{"compound": "rhombohedral ScGa2CrSe6", "space_group": "R-3m", "method": "r²SCAN+rVV10", "formation enthalpy [eV atom⁻¹]": -0.94}
{"compound": "triclinic Ni6Ir", "space_group": "P-1", "method": "DFT-r2SCAN", "formation enthalpy [eV atom⁻¹]": -0.01}
{"compound": "tetragonal TiAg5Hg", "space_group": "P4mm", "system": "NSP calculation", "method": "DFT-r2SCAN", "formation enthalpy [eV atom⁻¹]": -0.01}
{"compound": "orthorhombic NbPdS3", "space_group": "Immm", "method": "r²SCAN+rVV10", "formation enthalpy [eV atom⁻¹]": -0.79}
{"compound": "monoclinic Fe4Ru2O11", "space_group": "Cc", "method": "r²SCAN+U", "formation enthalpy [eV atom⁻¹]": -1.44}
{"compound": "La2Fe3Sn5", "space_group": "P4/mnc", "method": "DFT-r2SCAN", "formation enthalpy [eV atom⁻¹]": -0.27}
{"compound": "hexagonal YMgFe2", "space_group": "P6_3/mmc", "method": "DFT-r2SCAN", "formation enthalpy [eV atom⁻¹]": 0.30}
{"compound": "triclinic Cs2NaLuAl2V8Si14O46", "space_group": "P1", "method": "r²SCAN+U+rVV10", "formation enthalpy [eV atom⁻¹]": -2.92}
{"compound": "orthorhombic Mg6As", "space_group": "Pmmn", "method": "DFT-r2SCAN", "formation enthalpy [eV atom⁻¹]": -0.23}
{"compound": "tetragonal Hf2GeN4", "space_group": "P4_122", "method": "DFT-r2SCAN", "formation enthalpy [eV atom⁻¹]": -1.11}
{"compound": "tetragonal CaVN2", "space_group": "P4/nmm", "method": "DFT-r2SCAN", "formation enthalpy [eV atom⁻¹]": -1.27}
{"compound": "trigonal ScAg2Sn", "space_group": "P3m1", "method": "DFT-r2SCAN", "formation enthalpy [eV atom⁻¹]": -0.35}
{"compound": "MnGaSi", "space_group": "P4/mmm", "method": "DFT-r2SCAN", "formation enthalpy [eV atom⁻¹]": -0.15}
{"compound": "Ni2N3O3F7", "space_group": "P1", "method": "r²SCAN+rVV10", "formation enthalpy [eV atom⁻¹]": -1.19}
{"compound": "trigonal Sc4Si3", "space_group": "P-31m", "method": "DFT-r2SCAN", "formation enthalpy [eV atom⁻¹]": -0.73}
{"compound": "hexagonal Ho2OsAl3", "space_group": "P6_3/mmc", "method": "DFT-r2SCAN", "formation enthalpy [eV atom⁻¹]": -0.67}
{"compound": "SrMgPF", "space_group": "R-3m", "method": "DFT-r2SCAN", "formation enthalpy [eV atom⁻¹]": -2.29}
{"compound": "hexagonal GaCr2VN2", "space_group": "P-6m2", "method": "DFT-r2SCAN", "formation enthalpy [eV atom⁻¹]": -0.71}
{"compound": "trigonal Sc2TiSnO6", "space_group": "P-31c", "method": "r²SCAN+rVV10", "formation enthalpy [eV atom⁻¹]": -3.22}
{"compound": "monoclinic PrZn3WN5", "space_group": "P2_1", "method": "DFT-r2SCAN", "formation enthalpy [eV atom⁻¹]": -0.59}
{"compound": "InNbWN4", "space_group": "P-1", "method": "DFT-r2SCAN", "formation enthalpy [eV atom⁻¹]": -0.54}
{"compound": "tetragonal CsMgMnBi2", "space_group": "P4_2/mmc", "method": "DFT-r2SCAN", "formation enthalpy [eV atom⁻¹]": -0.38}
{"compound": "monoclinic Nb2VTe4", "space_group": "P2_1/m", "method": "r²SCAN+rVV10", "formation enthalpy [eV atom⁻¹]": -0.55}
{"compound": "CrAg", "space_group": "P4/mmm", "method": "DFT-r2SCAN", "formation enthalpy [eV atom⁻¹]": 0.20}
{"compound": "monoclinic W11O4N16", "space_group": "Cm", "method": "DFT-HSE06", "formation enthalpy [eV atom⁻¹]": -0.64}
{"compound": "monoclinic Rb3Y2(AsO4)3", "space_group": "C2/c", "method": "DFT-r2SCAN", "formation enthalpy [eV atom⁻¹]": -2.30}
{"compound": "CaIrO3F", "space_group": "Pn-3", "method": "DFT-r2SCAN", "formation enthalpy [eV atom⁻¹]": -2.07}
{"compound": "cubic Cu4(SO4)Se", "space_group": "P2_13", "method": "r²SCAN+rVV10", "formation enthalpy [eV atom⁻¹]": -0.61}
{"compound": "WNiRu", "space_group": "Pnma", "method": "DFT-r2SCAN", "formation enthalpy [eV atom⁻¹]": -0.01}
{"compound": "CrMo5Te8", "space_group": "P1", "method": "r²SCAN+rVV10", "formation enthalpy [eV atom⁻¹]": -0.26}
{"compound": "β-Si3N4", "space_group": "P63/m", "method": "DFT-r2SCAN", "formation enthalpy [eV atom⁻¹]": -1.28, "experiment": "formation enthalpy -828 kJ/mol, or -1.226 eV/atom (powder, 298.15 K, fluorine combustion calorimetry)"}
{"compound": "monoclinic TiRuS3", "space_group": "P2_1/c", "method": "r²SCAN+rVV10", "formation enthalpy [eV atom⁻¹]": -1.09}